Computed values

[GGA-PBEsol] CaZnO2 (space group R3m): orientationally averaged effective hole mass (harmonic average) = 1.448 m_0, Hill shear modulus = 16.63 GPa, Young's modulus (Voigt–Reuss–Hill average) = 47.26 GPa, c11 = 140.0 GPa, c12 = 80.52 GPa
[PBEsol+D3] In2Al3As4Sb (space group R3m): orientationally averaged effective hole mass (harmonic average) = 0.153 m_0
[r²SCAN+D3(BJ)] ordered Ga0.25Al0.75P0.5Sb0.5 (space group P-4m2), (001)-plane biaxial strain: +2%: orientationally averaged effective hole mass (harmonic average) = 0.241 m_0, strain energy = 6.542 meV atom⁻¹, average in-plane normal stress (+ tensile, − compressive) = 2.113 GPa
[GGA-PBEsol] Na3AsSe4 (space group P-42_1c): orientationally averaged effective hole mass (harmonic average) = 0.731 m_0
[GGA-PBEsol] ZnSnO3 (space group C2/m), +2% uniaxial strain along [010] (remark: doubtful): orientationally averaged effective hole mass (harmonic average) = 2.829 m_0
[GGA-PBEsol] NaLaZr2O6 (space group Amm2): orientationally averaged effective hole mass (harmonic average) = 1.458 m_0
[GGA-PBE] ordered CdS0.8Se0.2 (space group R3m): orientationally averaged effective hole mass (harmonic average) = 0.321 m_0
[GGA-PBEsol] RbFeBr4 (space group P4/mmm) (remark: doubtful: the gap is so narrow that the bands may be inverted): orientationally averaged effective hole mass (harmonic average) = 0.465 m_0
[rev-vdW-DF2] ordered WSe0.25Te1.75 (space group P3m1): orientationally averaged effective hole mass (harmonic average) = 1.348 m_0
[LAK] SnC (space group P63mc): orientationally averaged effective hole mass (harmonic average) = 0.257 m_0
[revTPSS] SnSi2O6 (space group C2), -2.4% biaxial strain in the (001) plane: orientationally averaged effective hole mass (harmonic average) = 3.034 m_0, strain energy = 4.580 meV atom⁻¹, average in-plane normal stress (+ tensile, − compressive) = -1.425 GPa
[PBEsol+D3] CdGa2S4 (space group Fd-3m): orientationally averaged effective hole mass (harmonic average) = 0.648 m_0; vs experiment: CdGa2S4 (I-4): hole mass 0.59 m_e (single crystal, 10 K, analysis of measured exciton spectra)
[GGA-PBE] LiBiTi2O6 (space group Pmm2), uniaxially strained by -1.2% along [100] (remark: doubtful): orientationally averaged effective hole mass (harmonic average) = 1.784 m_0
[GGA-PBEsol] ordered Sr0.5Ca0.5O (space group Pnma): orientationally averaged effective hole mass (harmonic average) = 1.279 m_0, ΔE (vs. P-6m2 phase) = -21.19 meV atom⁻¹
[mBJ] PbAs2S4 (space group Pnma), 1.5 GPa: orientationally averaged effective hole mass (harmonic average) = 0.885 m_0
[PBEsol+D3] Mg3H4O5 (space group P-3m1), -2% uniaxial strain along [1-100]: orientationally averaged effective hole mass (harmonic average) = 1.221 m_0
[GGA-PBEsol] K4SnO4 (potassium orthostannate) (space group P-43m) (remark: doubtful): orientationally averaged effective hole mass (harmonic average) = 8.422 m_0
[GGA-PBE] SnCO4 (space group C2/m) (remark: doubtful): orientationally averaged effective hole mass (harmonic average) = 2.277 m_0
[r²SCAN] Mg3S2Se (space group Cm) (remark: doubtful): orientationally averaged effective hole mass (harmonic average) = 0.839 m_0
[GGA-PBE] Cs2Sn2Cl3Br3 (space group P-4m2): orientationally averaged effective hole mass (harmonic average) = 0.091 m_0
[LAK] CuMnO2 (space group P-1), at 10 GPa: orientationally averaged effective hole mass (harmonic average) = 2.227 m_0, maximum local spin moment = 3.625 μ_B; vs experiment: CuMnO2 (triclinic low-temperature crednerite (C-1 setting), P-1) at ambient pressure: ordered moment 3.03 μB (for Mn, 4 K, neutron powder diffraction)
[GGA-PBE] Y2Al2BN5 (space group R3m), in the Sc2Al2BN5 lattice: orientationally averaged effective hole mass (harmonic average) = 3.772 m_0
[PBEsol+D3] BaB2S4 (space group Cc), (100)-plane biaxial strain: -1.2%: orientationally averaged effective hole mass (harmonic average) = 1.205 m_0, strain energy = 1.584 meV atom⁻¹, average in-plane normal stress (+ tensile, − compressive) = -1.092 GPa
[rev-vdW-DF2] SnZnTe2 (space group P-6m2) (remark: doubtful: the gap is so narrow that the bands may be inverted): orientationally averaged effective hole mass (harmonic average) = 0.302 m_0